When ZnTe (zinc telluride) in #216 (+0.75% biaxial strain in the (001) plane) is calculated with AM05 (remark: doubtful), the ⟨ε_∞⟩ is 9.191. Experimentally, unstrained ZnTe (F-43m) has an electronic permittivity of 7.28 (300 K).
We ran DFT-PBE on a sheet of Ge2SSe and found that its electron affinity χ is 3.26 eV.
We ran GFN1-xTB (tight binding) on Ti2NbVN4 in #160 (-3% biaxial strain in the (10-10) plane) (remark: doubtful: it relaxed to a cell whose proportions differ from the given one's by over 8%) and found that its atomic volume is 8.0 A^3/atom.
When WTi3Si2V2 in Pm is calculated with MACE-MPA-0 (machine-learned potential) (remark: doubtful), the softest optical mode frequency at q = 0 (negative if unstable) is 72.71 cm^-1.
We ran DFT-r2SCAN on TaRuO4 in #31 and found that its density of electronic states g(E) within roughly 0.4 eV on either side of the Fermi level is 0.357 states/eV per atom.
We ran MACE-MPA-0 (machine-learned potential) on BaSrHfNbO6 in #47 and found that its formation energy per atom is -3.19 eV per atom.
We ran r²SCAN+D3(BJ) on Ga3AlN4 in #215 (-1% biaxial strain in the (001) plane) and found that its calculated E_g^dir is 2.901 eV. In experiments on Ga3AlN4 (alloy, P63mc), the band gap is 3.95 eV (film, 106 nm, 300 K, spectroscopic ellipsometry).
We ran SevenNet-l3i5 (machine-learned potential) on In2AsSb in #115 (at 3 GPa) and found that its atomic volume is 31.0 A^3/atom.
We ran DFT-r2SCAN on PbHg2STe2 in #156 and found that its calculated E_g^dir is 0.279 eV.
We ran SevenNet-l3i5 (machine-learned potential) on La2MnSiO6 in #2 (remark: not the ground state) and found that its bulk modulus B_0 is 158 GPa.
We ran optB88-vdW on anti-litharge copper monoiodide (-1% uniaxial strain along [110]) and found that its atomic volume is 26.9 A^3/atom. In the lab, unstrained CuI (F-43m) shows a volume of 29.08 Å³/atom (diffraction).
When Sc5InN6 in #12 is calculated with PET-MAD-S 1.6+D3(BJ) (machine-learned potential), the atomic volume is 11.4 A^3/atom.